* SrB6 [Pm-3m], (110) surface, 11.8 Å film: GGA-PBEsol computed band gap 0.00 eV; vs measured: bulk SrB6 (cubic hexaboride, Pm-3m): band gap 1.15 eV (single crystal, ARPES)
* Si [C2/m], (001) surface, 20.4 Å film, hydrogen-capped: TPSS computed band gap 0.68 eV; vs measured: bulk Si (cubic, Fd-3m): band gap 1.12 eV (298 K)
* YInSc3AlN6 [No. 8]: RPBE computed band gap 0.95 eV
* RuCoNi [No. 11], (010) slab, 5.1 Å thick: vdW-DF computed band gap 0.00 eV
* diamond-cubic Ge [Fd-3m]: PBE0 computed band gap 0.88 eV
* Bi2Sb2Se3Te3 [No. 12], sheet, 1 ML: HSE06 computed band gap 1.07 eV
* NaCrSe2 [No. 166]: PBEsol0 computed band gap 2.00 eV
* 3R-molybdenum diselenide [No. 160], sheet, 3-layer-thick film: HSE06@PBE computed band gap 1.38 eV; vs measured: MoSe2 (R3m): optical gap 1.54 eV (nanostructure, 1 layer, photoluminescence)
* CoAl7 [No. 10], (110) slab, 7.2 Å thick: GGA-PBEsol computed band gap 0.00 eV
* RbKCl2 [R-3m], (11-20) surface, 9.0 Å film: GGA-PBEsol computed band gap 4.38 eV
* zinc silicon nitride [No. 160]: HSE06@PBE computed band gap 2.18 eV
* osmium diselenide [No. 58], (010) slab, 8.9 Å thick: PW91 computed band gap 0.00 eV
* beta-ruthenium tetraphosphide: HSE06@PBE computed band gap 1.90 eV; vs measured: band gap 0.64 eV (h, triclinic, powder, 400 to 550 K, thermal gap, twice the resistivity activation energy, resistivity vs temperature)
* ordered Si0.375Ge0.625 [No. 38]: HSE03 computed band gap 0.63 eV
* Ca4P2O [No. 139], (100) slab, 4.5 Å thick: GGA-PBE computed band gap 1.11 eV
* hcp rhodium [No. 194], (10-11) slab, 10.3 Å thick: GGA-PBEsol computed band gap 0.00 eV; vs measured: bulk Rh (Fm-3m): band gap 0 eV (a metal, no gap)
* Sb4SSe2Te3 [No. 8]: HSEsol (remark: doubtful: the step to a band edge, which was taken from another method's bands, may not hold here) computed band gap 0.28 eV
* In4Te2SeS [No. 8], sheet, 2-layer-thick film: LDA computed band gap 0.58 eV
* CuTe2Br [No. 14], (010) slab, 4.8 Å thick: GGA-PBE (remark: doubtful: the gap is so narrow that the bands may be crossed or inverted) computed band gap 0.12 eV; vs measured: bulk CuTe2Br (P21/c): optical gap 1.2 eV (single crystal, 298 K, spectral reflectance)
* cesium hexafluorozirconate [No. 164], (10-10) slab, 5.4 Å thick: HSE06@PBE computed band gap 8.36 eV
* cubic ZrO2 [Fm-3m]: HSE06@PBE computed band gap 5.42 eV; vs measured: band gap 5.8 eV (cubic fluorite, indirect)
* K2TaNbO6 [No. 225]: rSCAN computed band gap 2.16 eV; vs measured: KTa0.5Nb0.5O3 (alloy): band gap 3.6 eV
* Ge5Si [No. 44]: LDA computed band gap 0.32 eV
* CsRbPtI6 [F-43m]: HSE06@PBE computed band gap 1.06 eV